Computed values

[MS0] Sr2CdSb2 (Cmc21): volume = 34.1 Å³ per atom
[rigid-ion Morse (force field)] SnGeO4 (I-4m2), +1% biaxial strain parallel to (001): volume = 11.8 Å³ per atom
[DFT (LDA)] TiNb2Si2 (P4/mbm): volume = 15.0 Å³ per atom
[WC] Mg2Zr2Zn (I4/mmm): volume = 20.0 Å³ per atom
[DFT-r2SCAN] MgPtSn (F-43m): volume = 20.8 Å³ per atom
[MACE-MPA-0 (machine-learned potential)] Sc2O (I41/amd): volume = 15.8 Å³ per atom
[DFT-r2SCAN] CaMnSe2O8 (C2/m): volume = 14.1 Å³ per atom
[DFT-r2SCAN] Ca3SiO (Imma), +1% biaxial strain parallel to (001): volume = 21.1 Å³ per atom; vs expt.: unstrained Ca3SiO (Pnma): volume = 20.98 Å³/atom (diffraction)
[r2SCAN+D3(BJ)] 1T-NbSe2 (P-3m1), P = 4 GPa: volume = 20.2 Å³ per atom; vs expt.: NbSe2 (P-6m2) at ambient pressure: volume = 22.24 Å³/atom (diffraction)
[r2SCAN+SOC] delafossite YCuO2 (R-3m): volume = 15.3 Å³ per atom
[r2SCAN+D3(BJ)-ATM] BaCaMg (I4mm), -1% biaxial strain in the (110) plane: volume = 40.7 Å³ per atom
[r2SCAN+D3(BJ)] Sb2AsS2 (C2/m), P = 2 GPa: volume = 23.2 Å³ per atom; vs expt.: Sb2AsS2 (C2/m) at ambient pressure: volume = 24.04 Å³/atom (diffraction)